compound; symmetry; system; theory; remark; theoretical smallest direct gap [eV]; observed
hexagonal YSeH (11-20) surface; P-6m2, hexagonal; 7.6 Å thick film; HSE06@PBE; -; 2.551; -
monoclinic Pb6S5Se; C2/m, monoclinic; -; HSE; -; 0.969; -
MgCd4STe4; Cm; (010) surface, 9.1 Å film; GGA-PBE; -; 1.603; -
trigonal Te; P3121; (0001) surface, 6.0 Å film; HSE; doubtful; 1.446; bulk Te (P3121): band gap = 0.34 eV (bulk)
Sn3S2Se4; C2/m; sheet, 2 layers; GGA-PBE; -; 1.028; -
rhombohedral magnesium peroxide (11-20) surface; R-3m, rhombohedral; 6.3 Å thick film; r²SCAN; -; 3.038; MgO2 (Pa-3): optical gap = 4.41 eV (nanostructure, UV-Vis absorption)
3R-MoSSe; -; ultrathin sheet, 1-layer-thick film; optB86b-vdW; -; 1.680; -
BiSbTe3; C2/m; sheet, 2 layers; PBE+D3(BJ); -; 0.489; -
Al2GaP2As; P3m1; (11-20) surface, 5.9 Å film; SCAN; -; 0.777; -
α-cristobalite silica; P4_12_12, tetragonal; -; HSE; -; 7.562; SiO2 (P42/mnm): optical gap = 8.75 eV (single crystal, 290 K, optical absorption threshold)
4H-germanium (10-10) surface; P6_3/mmc, hexagonal; 10.4 Å film with H-terminated surfaces; DFT-LDA; -; 0.662; -
LiAlO2; P41212; -; HSE06@PBE; -; 6.428; -
trigonal ordered Cd0.25Zn0.75O (11-20) surface; P3m1, trigonal; 4.9 Å thick film; r²SCAN; -; 1.675; Cd0.25Zn0.75O (alloy, P63mc): band gap = 2.46 eV (film, near-band-edge luminescence)
ilmenite zinc metastannate (0001) surface; -; 18.7 Å thick film; PBEsol+D3(BJ); -; 1.845; bulk ZnSnO3 (R-3): band gap = 3.7 eV (powder, optical absorption)
SnSiS2Se2; Pm; sheet, 1 layer; optB88-vdW; -; 0.686; -
monoclinic Sc2TiSiO7 (010) surface; Cm, monoclinic; 8.7 Å thick film; HSE; -; 5.658; -
trigonal ZrSSe; P3m1, trigonal; ultrathin sheet, 1-layer-thick film; PBE+D3(BJ); -; 1.239; -
rutile titanium dioxide (001) surface; -; 5.9 Å thick film; GGA-PBEsol; -; 2.742; bulk TiO2 (rutile, P42/mnm): smallest direct gap = 3.2 eV
tetragonal ordered InP0.2As0.8 (100) surface; I-4, tetragonal; 14.3 Å thick film; GGA-PBEsol; -; 0.720; -
monoclinic barium diselenide (010) surface; C2/c, monoclinic; 4.8 Å thick film; DFT-LDA; -; 1.360; -
monoclinic ZnPTe3; C2/m, monoclinic; ultrathin sheet, 1-layer-thick film; HSE; -; 1.214; -
gallium nitride (11-20) surface; -; 11.1 Å thick film; GLLB-SC; -; 3.380; bulk GaN (wurtzite, P63mc): band gap = 3.39 eV (298 K)
cubic NaLiSiH6 (110) surface; F-43m, cubic; 5.0 Å thick film; HSE06@PBE; -; 3.345; -
hexagonal MgLiP (10-10) surface; P-62m, hexagonal; 22.7 Å thick film; HSE06@PBE; -; 1.391; -